DFT results

## ordered Ga<sub>0.75</sub>Al<sub>0.25</sub>N in P3m1, +0.5% (0001) biaxial strain
HSE06@PBE results
calculated band gap: 3.81 eV
measured: Ga0.75Al0.25N (alloy, P63mc): band gap 3.95 eV (film, 106 nm, 300 K, spectroscopic ellipsometry)

## GaAlO<sub>3</sub> in R-3c
PBE+D3 results
electron band mass: 0.30 m0

## zinc metasilicate in R32
MACE-MPA-0 (machine-learned potential) results
arithmetic mean of the Voigt and Reuss shear moduli: 77.77 GPa
VRH Young's modulus: 207.1 GPa
C11: 315.0 GPa
C12: 191.9 GPa
C13: 102.8 GPa
C33: 417.8 GPa

## Mo3ReS5Se3 in P3m1, No. 156
r²SCAN+D3(BJ) results
calculated band gap: 0.00 eV

## indium monoselenide, freestanding sheet, +1.5% equibiaxial in-plane strain
PBE results
E<sub>vac</sub> − E<sub>VBM</sub>: 5.87 eV

## Fe<sub>2</sub>RhCo in Cmmm
MACE-MPA-0 (machine-learned potential) results
volume per atom: 12.7 A^3/atom

## ZrSi<sub>2</sub>O<sub>6</sub> in C222, at a pressure of 1.5 GPa
r²SCAN+SOC results
volume per atom: 16.8 A^3/atom

## γ-triphosphorus pentanitride in Imm2, -1.2% (001) biaxial strain
rSCAN results
volume per atom: 9.1 A^3/atom
measured: unstrained P3N5 (Imm2): volume 9.25 Å³/atom (diffraction)

## SbFeO<sub>2</sub>F<sub>2</sub> in C2/c
PBE+U results
a: 12.00 Å
lattice parameter b: 5.084 Å
unit-cell parameter c: 5.620 Å
lattice angle β of the conventional cell: 103.1 deg
measured: a = 11.913, b = 4.96, c = 5.5 Å (single crystal, 293 K, single-crystal X-ray diffraction, on the paper's own axes)

## gallium(II) telluride, freestanding sheet
PBEsol results
harmonic mean of the directional hole effective masses: 0.322 m0

## ordered Al<sub>0.75</sub>Ga<sub>0.25</sub>N in Pm-3m, +2.25% (001) biaxial strain
LAK results
strain energy: 11.18 meV atom⁻¹
mean in-plane stress σ<sub>∥</sub> (positive = tensile): 9.629 GPa

## Ta<sub>2</sub>S<sub>5</sub> in Pmm2
MACE-MPA-0 (machine-learned potential) results
volume per atom: 22.6 A^3/atom